Calculated properties

With r2SCAN+rVV10, we obtain for Br₄Cs₂I₂Nb [I4/mmm] a magnetisation μ_0M of 0.035 T.

With DFT (r2SCAN), we obtain for AgAu₃Ge₄Sr₂ [P4̄m2] a bare plasma frequency ω_pl of 4.87 eV, a √⟨v_F²⟩ of 7.33 ×10⁵ m/s, an interconnect figure of merit ρλ of 15.9 ×10⁻¹⁶ Ω m², a lowest plasma frequency ω_p of 4.16 eV, a largest principal plasma frequency of 5.19 eV and a ρλ product along the best axis of 13.7 ×10⁻¹⁶ Ω m².

With DFT (r2SCAN), we obtain for Cr₂N [P2₁/c] a cell volume per atom of 10.5 Å³ per atom. Experimentally, Cr2N (P-31m) has a volume of 9.97 Å³/atom (diffraction).

With DFT (r2SCAN), we obtain for EuIn2 [P63/mmc] an optical absorption per unit volume of a small spherical particle in water between 400 and 700 nm of 12 μm²/μm³ and an optical absorption per unit volume of a small spherical particle in water between 700 and 1350 nm of 2.4 μm²/μm³.